Calculated properties

Formula & Symmetry & System & Method & Remark & Result & experiment \\
\hline
Y4AlBi5 & I4/m & on the lattice of Y4AlSb5 & HSE06 & - & density of states within about 0.2 eV of the Fermi level 0.255 states/eV per atom & - \\
NiAgCo4 & P-6m2 & - & LDA & - & density of states within about 0.2 eV of the Fermi level 0.746 states/eV per atom; spin polarisation near the Fermi level -58.21 %; largest spin moment on one atom 1.749 μB & - \\
FeRuMg2O6 & R3 & R3 order with 77% unlike pairs & r2SCAN & doubtful & theoretical band gap 0.63 eV & - \\
CaNi2AlIn & I-4m2 & - & MACE-MPA-0 (machine-learned potential) & - & volume 18.7 Å³ per atom & - \\
VIn3O7 & R3m & +2% biaxial strain in the (0001) plane & HSE06 & - & volume 15.1 Å³ per atom & - \\
Rh6ScHf3Y2 & I4mm & - & r2SCAN & - & energy of formation -0.96 eV per atom & - \\
RhMnAsO & Pmmn & spins up-down-up-down & WC & - & density of states within about 0.4 eV of the Fermi level 0.320 states/eV per atom; largest spin moment on one atom 3.739 μB; energy relative to the parallel start -125.7 meV per Mn atom & - \\
Sr2Ag2PSb & P-6m2 & at 1 GPa & MACE-MPA-0 (machine-learned potential) & - & volume 25.7 Å³ per atom & - \\
GeBi2Sb2Te7 & P-3m1 & - & LDA & doubtful: it includes the strain energy of another functional's geometry & energy of formation -0.13 eV per atom & - \\
Be3HgS3Se & Pmm2 & - & r2SCAN & - & energy of formation -0.84 eV per atom & - \\
In3BN2P2 & P3m1 & at 1.5 GPa & r2SCAN & - & lattice constant a 3.571 Å; lattice constant c 12.19 Å; density 5.492 g/cm³; mean distance to the nearest neighbour 2.039 Å; shortest distance from B to its first shell of neighbours 1.537 Å; longest distance from B to its first shell of neighbours 1.537 Å & - \\
FePO4 & C2 & - & PBEsol+SOC & - & largest spin moment on one atom 3.922 μB; largest orbital moment on one atom, in size 0.016 μB & FePO4 (Pnma): ordered moment 4.15 μB (for Fe, at 2 K, by neutron diffraction, on a powder) \\
C4H15B11Br6Ge & P-1 & - & HSE06+D3 & - & theoretical smallest direct gap 4.954 eV & - \\
HfBaP2 & P4/nmm & - & r2SCAN & - & volume 28.2 Å³ per atom & - \\
RbIF6 & R-3m & - & PET-MAD-S 1.6 (machine-learned potential) & - & volume 17.5 Å³ per atom & - \\
Sn3Bi2Sb6 & R3m & at 2 GPa & vdW-DF3-opt1 & - & density of states within about 0.4 eV of the Fermi level 0.402 states/eV per atom & - \\
TiScNa2O4 & P2/m & - & PBEsol & - & density of states within about 0.2 eV of the Fermi level 0.370 states/eV per atom; spin polarisation near the Fermi level 65.27 %; largest spin moment on one atom 0.691 μB & - \\
Al2Cd3O6 & R3m & on the lattice of Mg3Al2O6 & HSE06 & - & theoretical smallest direct gap 1.923 eV & - \\
AlCuRu2 & P4/mmm & - & vdW-DF-C09 & - & energy of formation -0.11 eV per atom & - \\
Zn8SeTe7 & Pmm2 & +1.2% shear strain between [100] and [001] & Stillinger-Weber (force field) & - & energy relative to the unstrained cell 0.326 meV/atom; shear stress 0.314 GPa & - \\
GaIn7Se5S3 & P3m1 & - & HSE06+D3 & - & theoretical smallest direct gap 1.212 eV & - \\
WPO4 & Cmcm & at 15 GPa & N12 & doubtful: the cells may be in different spin or electronic states, so their differences needn't come from the stated change & bulk modulus 210 GPa & - \\
Rb2OsRuF12 & C2 & - & SevenNet-0 (machine-learned potential) & - & volume 21.7 Å³ per atom & - \\
ordered inverse spinel TiMg2O4 & - & - & HSE06 & - & energy of formation -3.07 eV per atom & TiMg2O4 (Fd-3m): formation enthalpy -2164 kJ/mol (298 K) \\
Pd2Ba2SeS3 & C2 & - & LDA & doubtful: it includes the strain energy of another functional's geometry & energy of formation -1.29 eV per atom & - \\
FeTi2Si2 & Immm & +1.5% shear strain between [001] and [010] & r2SCAN & - & mean distance to the nearest neighbour 2.375 Å; shortest distance from Si to its first shell of neighbours 2.234 Å; longest distance from Si to its first shell of neighbours 2.676 Å & - \\
Au2Cr & Pnma & - & r2SCAN & - & net moment 0.00 μB per atom & - \\
Zn4Mg3Te7 & Cm & on the lattice of Cd3Zn4Te7 & HSE06 & - & elastic Debye temperature 210.7 K & - \\
TaMo2VSe8 & P3m1 & +0.75% uniaxial strain along [11-20] & mBEEF & - & density of states within about 0.4 eV of the Fermi level 0.177 states/eV per atom; spin polarisation near the Fermi level 5.39 %; largest spin moment on one atom 1.328 μB & - \\
Mn2SnGe & I4mm & +3% biaxial strain in the (001) plane & r2SCAN & - & density of states within about 0.2 eV of the Fermi level 0.809 states/eV per atom; mean Fermi velocity 1.358 10⁵ m/s; energy relative to the unstrained cell 21.59 meV/atom; mean in-plane stress, positive in tension 7.103 GPa & - \\
Yb2AgAuIn4 & Amm2 & +3% uniaxial strain along [010] & HSE06 & - & theoretical band gap 0.00 eV & - \\
anti-ThCr2Si2-type BiGd2O2 & - & -2% biaxial strain in the (001) plane & PBEsol & - & volume 19.7 Å³ per atom & - \\